{"formula": "Hg2InGa2AlS8", "sg": "C2", "xc": "DFT-r2SCAN", "theoretical smallest direct gap [eV]": 2.04, "bandgap calculated with spin–orbit coupling (SOC) [eV]": 2.03}
{"formula": "monoclinic yttrium gallium oxide (Y4Ga2O9)", "sg": "P2_1/c", "xc": "r2SCAN+rVV10", "shear elastic modulus [GPa]": 63, "Young's modulus E [GPa]": 163}
{"formula": "triclinic CuIn4SbF20", "sg": "P-1", "xc": "HSE06+D3", "mean atomic volume [Å3/atom]": 14.6}
{"formula": "orthorhombic Sc7HfV7O28(CO4)", "sg": "Fmm2", "xc": "DFT-HSE06", "density [g cm⁻³]": 4.18, "energy relative to competing phases [meV/atom]": 28}
{"formula": "tetragonal copper magnesium gallium selenide (CuMg2GaSe4)", "sg": "I-42m", "xc": "DFT-HSE06", "theoretical bandgap [eV]": 2.22}
{"formula": "C11b NbSi2", "sg": "I4/mmm", "xc": "DFT-r2SCAN", "K0 [GPa]": 180, "observed": "NbSi2 (P6222): bulk modulus 191.5 GPa (single crystal, resonant ultrasound spectroscopy)"}
{"formula": "hexagonal zirconium iridium telluride (Zr6IrTe2)", "sg": "P-62m", "xc": "DFT-r2SCAN", "net spin moment [μ_B/atom]": 0.00}
{"formula": "CaSi2", "sg": "P63/mmc", "case": "face: (0 0 1)", "xc": "DFT-r2SCAN", "area-averaged γ of the equilibrium crystal shape (ECS) [J/m²]": 0.52, "area fraction of the dominant facet family in the Wulff shape [%]": 100, "Wulff shape flatness": 1, "elongation of the Wulff shape": 1.06, "particle sphericity from the Wulff construction": 0.89, "E_form (5 nm NP) [eV atom⁻¹]": -0.262}